ordered Mg0.25Cd0.75S0.875Se0.125 in P3m1, No. 156 was studied in PBEsol, where its V/N equals 24.7 Å³ per atom.

C27H22N2O in P-1, No. 2 was studied in HSE06+D3(BJ), where its theoretical smallest valence-to-conduction band gap at the same k-point equals 2.703 eV and its harmonic mean of the directional hole effective masses equals 2.406 m_e.

Within WC, Co2BiSbO6 in R-3, No. 148 is found to have a theoretical energy band gap of 0.00 eV.

AuPbBi in P3m1, No. 156 ((0001) in-plane biaxial strain of +2%) was studied in PET-OMat-S (machine-learned potential), where its strain energy equals 1.345 meV per atom and its average in-plane stress (σ_xx + σ_yy)/2 (tensile > 0) equals 0.165 GPa.

Within PBEsol+DMFT, TiSn3S4Te4 in C2, No. 5 is found to have a theoretical energy band gap of 0.00 eV.

C2H4N2Te2 in P21/c, No. 14 was studied in r2SCAN (remark: doubtful: it includes the strain energy of another functional's geometry), where its ΔH_f equals 0.23 eV/atom.

ordered NaBr0.5I0.5 in P4/mmm, No. 123 was studied in PBEsol+D3, where its ΔH_f equals -1.79 eV/atom.

Ruddlesden-Popper Sr2TiO4 in I4/mmm, No. 139 ((001) in-plane biaxial strain of +0.5%) was studied in LDA, where its harmonic mean of the directional hole effective masses equals 1.476 m_e.

LaCuAl in P-6m2, No. 187 was studied in PBEsol, where its ΔH_f equals -0.28 eV/atom.

LaYGeN2O2 in P3m1, No. 156 was studied in r2SCAN, where its V/N equals 17.0 Å³ per atom.

ordered In0.5Ga0.5BAs2 in P1, No. 1 ((001) in-plane biaxial strain of +1.5%) was studied in r2SCAN, where its lattice parameter a equals 7.769 Å, its unit-cell parameter b equals 7.769 Å, its cell length c equals 8.208 Å, its density ρ equals 5.388 g cm⁻³, its ⟨d_NN⟩ equals 2.256 Å and its shortest In–neighbor distance in the first coordination shell equals 2.542 Å.

Within HSE06, TiTaO4 in P21/c, No. 14 is found to have a magnetization M of 0.17 μ_B/atom.

Zr2TiVS8 in P-3m1, No. 164 was studied in SevenNet-0+D3(BJ) (machine-learned potential), where its ΔH_f equals -1.34 eV/atom.

TiFe4Ir in F-43m was studied in rVV10, where its C44 equals 119.8 GPa, its largest local spin magnetic moment μ_spin equals 1.838 μB, its magnetocrystalline anisotropy energy (positive for an easy axis) equals 0.000 meV per atom, its magnetocrystalline anisotropy constant K (K > 0 for an easy axis) equals 0.000 MJ/m³, its orbital magnetic moment μ_L of the most magnetic species equals 0.093 μB and its ν_H equals 0.283.

Within PBEsol, Sc4SnSbTe2 in P2/m, No. 10 is found to have a V/N of 24.6 Å³ per atom.

Within r2SCAN, Ni2Cu4In7Sn in Pm, No. 6 is found to have a ΔH_f of -0.02 eV/atom.

Within r2SCAN, Co2Zn2SnSi in Amm2 is found to have a theoretical energy band gap of 0.00 eV.

ordered Mg0.5Cd0.5Se in P-4m2, No. 115 (at the lattice parameters of MgCdS2) was studied in PBEsol, where its harmonic mean of the directional hole effective masses equals 0.367 m_e.

Within r2SCAN, LiAlHf2O6 in Pmm2, No. 25 (remark: doubtful) is found to have a harmonic mean of the directional hole effective masses of 1.799 m_e.

SrCaCoMoO6 in I-4, No. 82 was studied in PBEsol, where its magnetization M equals 0.30 μ_B/atom.

MoNi3Ag4 in R3m, No. 160 was studied in PBEsol, where its V/N equals 14.2 Å³ per atom.

Within SevenNet-0 (machine-learned potential), Rh3AgCu2Al2 in Pmmm (-0.8% uniaxial strain along [010]) is found to have a V/N of 13.8 Å³ per atom.

Within HSE06, Hf2VC2N in Imm2, No. 44 is found to have a density of states N(E) averaged over approximately E_F ± 0.2 eV of 0.296 states/eV per atom.

Na2AlBO4 in I-4, No. 82 was studied in HSE06, where its theoretical energy band gap equals 6.48 eV.

Within PBEsol, TaC in P-62m, No. 189 is found to have a V/N of 11.9 Å³ per atom. When TaC (Fm-3m) is measured, the volume is 11.04 Å³/atom (diffraction).

Within WC, WNb2Ge2Si4 in C2/m, No. 12 (+3% uniaxial strain parallel to [001]) is found to have a density of states N(E) averaged over approximately E_F ± 0.2 eV of 0.281 states/eV per atom.

Pd5Bi in Cmme, No. 67 was studied in PBEsol, where its ΔH_f equals -0.19 eV/atom.

Within PBEsol, InCr4NiSe8 in F-43m (remark: doubtful) is found to have a C44 of 18.30 GPa, a largest local spin magnetic moment μ_spin of 2.838 μB, a ν_H of 0.383, a longitudinal wave velocity of the polycrystalline aggregate of 4.205 km s⁻¹, a shear sound speed (polycrystalline) of 1.834 km s⁻¹ and a θ_D^el of 226.4 K.

Within SCAN, ordered CdAl1.5Ga0.5S4 in C2, No. 5 (remark: doubtful) is found to have a harmonic mean of the directional hole effective masses of 1.032 m_e.

Within PBEsol, CaPtPdGe2 in I-4m2, No. 119 is found to have a V/N of 18.5 Å³ per atom.

Ni7Co in R-3m was studied in HSE06, where its theoretical energy band gap equals 0.00 eV.

Within r2SCAN+rVV10, ordered Sb2S0.5Se0.5Te2 in R3m, No. 160 is found to have a V/N of 30.3 Å³ per atom.